Y3SbTe2 [P-3m1]
functional: PBEsol
lowest optical phonon at the zone centre (negative if imaginary): 82.73 cm⁻¹
resistivity from phonons at 300 K (in the basal plane): 31.57 μΩ cm
resistivity from phonons at 300 K (along c): 30.48 μΩ cm
electron-phonon coupling constant λ: 0.489
electrons' mean free path at 300 K: 5.154 nm

AgCu2SbTe4 [I-42m], under biaxial strain of -0.75% in the (110) plane
functional: r2SCAN
remark: without LO-TO splitting
highest zone-center phonon: 175 cm⁻¹

Sc2OSeF2 [R-3m]
functional: PET-OMat-S (machine-learned potential)
volume: 13.6 Å³ per atom

CaBa4Se3S2 [Cm]
functional: PBEsol
remark: doubtful
electron effective mass: 0.42 electron masses

Sr2CaF6 [Immm]
functional: PBEsol
static dielectric constant: 7.9

La4N2S3 [C2/c], uniaxial strain ε = +3% along [010]
functional: PBEsol
volume: 23.0 Å³ per atom

Ba4SSe3 [Cmmm], +2.4% biaxial strain in the (100) plane
functional: B1WC
theoretical band gap: 2.89 eV

KNa2LaI6 [R3]
functional: LDA
theoretical band gap: 3.20 eV

MgPSe3 [R-3]
functional: r²SCAN+D3(BJ)
formation energy: -0.74 eV per atom

K2HfTeO6 [Fm-3m]
functional: HSE06+BSE
binding energy of the lowest direct exciton: 0.640 eV
refractive index at 589 nm with excitons: 2.025

La2AgIn3 [P3m1], at 6 gigapascals
functional: HSE06
volume: 25.5 Å³ per atom

anatase titanium dioxide, uniaxial strain ε = +1.5% along [100]
functional: PBEsol+U
volume: 11.7 Å³ per atom
observed: unstrained TiO2 (I41/amd): volume = 11.36 Å³/atom (diffraction)

LaNi2P2 [I4/mmm], at 7.5 gigapascals
functional: PBEsol
density of states within about 0.2 eV of the Fermi level: 0.354 states/eV per atom
Drude plasma energy (mean over directions): 4.137 eV
Drude plasma energy (in the basal plane): 3.914 eV
Drude plasma energy (along c): 4.551 eV
resistivity times mean free path, ρλ (mean over directions): 14.66 10⁻¹⁶ Ω m²
resistivity times mean free path, ρλ (in the basal plane): 16.38 10⁻¹⁶ Ω m²

Hg4SSeTe2 [P-42m]
functional: PET-MAD-S 1.6 (machine-learned potential)
bulk modulus: 44 GPa

ZnPbP2 [I-42d], under biaxial strain of +3% in the (001) plane
functional: HSE06
volume: 24.6 Å³ per atom

Ba6ZrTe3Se5 [Fmm2]
functional: r²SCAN+D3(BJ)-ATM
mean electronic relative permittivity: 5.183
long-wavelength refractive index (mean over directions): 2.276